TaSnSSe₃ (P3m1) by rev-vdW-DF2 (remark: without LO-TO splitting) => top optical phonon 310 cm⁻¹
MgNi₂Al intermetallic (P4/mmm), under uniaxial strain of +2.25% in the [110] direction by HSE12s => volume 12.8 Å³ per atom
TaMoIr₂ intermetallic (Cmmm) by MS-B86bl => volume 15.1 Å³ per atom
MoRuIrO₆ (molybdenum ruthenium iridium oxide) (P3m1), (0001)-plane biaxial strain: -0.5% by DFT (LDA) => net moment 0.20 μB per atom
HfFe₅ intermetallic (F-43m), P = 5 GPa by DFT (PBEsol) => density of states within about 0.2 eV of the Fermi level 0.948 states/eV per atom, spin polarisation near the Fermi level -23.91 %, largest spin moment on one atom 2.781 μB
ZrMoSe4 (C2/m) by r2SCAN+SOC => density of states within about 0.2 eV of the Fermi level 0.296 states/eV per atom, largest spin moment on one atom 1.835 μB, largest orbital moment on one atom, in size 0.040 μB
In2Si2O7 (C2/m), -1.6% uniaxial strain along [010] by DFT (PBEsol) => static permittivity 9.5
NaKSe (sodium potassium selenide) (R-3m) by hybrid DFT (HSE06) => volume 35.0 Å³ per atom [observed: NaKSe (Pnma): volume = 28.00 Å³/atom (diffraction)]
Cd₅S₂Se₂Te (I-4m2) by hybrid DFT (HSE06) => calculated smallest direct gap 1.337 eV
Ca2AlBiO6 (R3) by DFT (r2SCAN) => energy of formation -2.49 eV per atom
Si₃Ge₅ (R3m) by hybrid DFT (HSE06) => calculated band gap 0.93 eV
Nb₂VAu₉ intermetallic (P-3m1) by PBEsol+SOC (remark: doubtful: a missing or small moment may come from starting with too little spin, or none) => net moment 0.24 μB per atom
Ta₃Ti₅ intermetallic (P4/mmm) by PET-MAD-S 1.6 (machine-learned potential) => elastic constant C11 101.1 GPa, elastic constant C12 144.6 GPa, elastic constant C13 94.79 GPa, elastic constant C33 146.3 GPa, elastic constant C44 36.01 GPa
MoN₂ (molybdenum nitride) (P6₃/mmc), under uniaxial strain of +2.4% in the [11-20] direction by hybrid DFT (HSE06) => calculated smallest direct gap 1.486 eV
Li2BaSiS4 (I-42m) by r2SCAN+D4 => calculated band gap 3.11 eV
wakefieldite (YVO₄) by RPA@r2SCAN => energy of formation -3.17 eV per atom
CaIn₂TiO₆ (calcium indium titanium oxide) (R3), P = 9 GPa by DFT (r2SCAN) => change in volume -4.907 %
BaAuAgSnGe (C2) by DFT (PBEsol) => volume 23.9 Å³ per atom
AgGaSn2 (P4/mmm) by DFT (LDA) => volume 21.0 Å³ per atom
Hf3Si2 (P4/mbm), -3% biaxial strain in the (110) plane, other dimensions held by DFT (PBEsol) (remark: without LO-TO splitting) => top optical phonon 478 cm⁻¹
ZrNiGe (zirconium nickel germanide) (P4/nmm) by DFT (r2SCAN) => lattice constant a 3.840 Å, lattice constant c 6.422 Å, density 7.805 g/cm³, mean distance to the nearest neighbour 2.556 Å
BaAu₂SnS₄ (barium gold tin sulfide) (I222) by DFT (PBEsol) => hole mass (harmonic mean over directions) 0.477 m_e, shear modulus (Hill average) 10.43 GPa, Young's modulus (Hill average) 28.27 GPa, Poisson's ratio (Hill average) 0.355, longitudinal speed of sound in a polycrystal 2.700 km/s
SnGeSi4 (Imm2), at 0.5 GPa by hybrid DFT (HSE06) => calculated smallest direct gap 0.884 eV
NaTlSSe (I2₁2₁2₁) by MACE-MPA-0 (machine-learned potential) (remark: doubtful: it relaxed to a cell whose proportions differ from the given one's by over 8%; without LO-TO splitting) => top optical phonon 273 cm⁻¹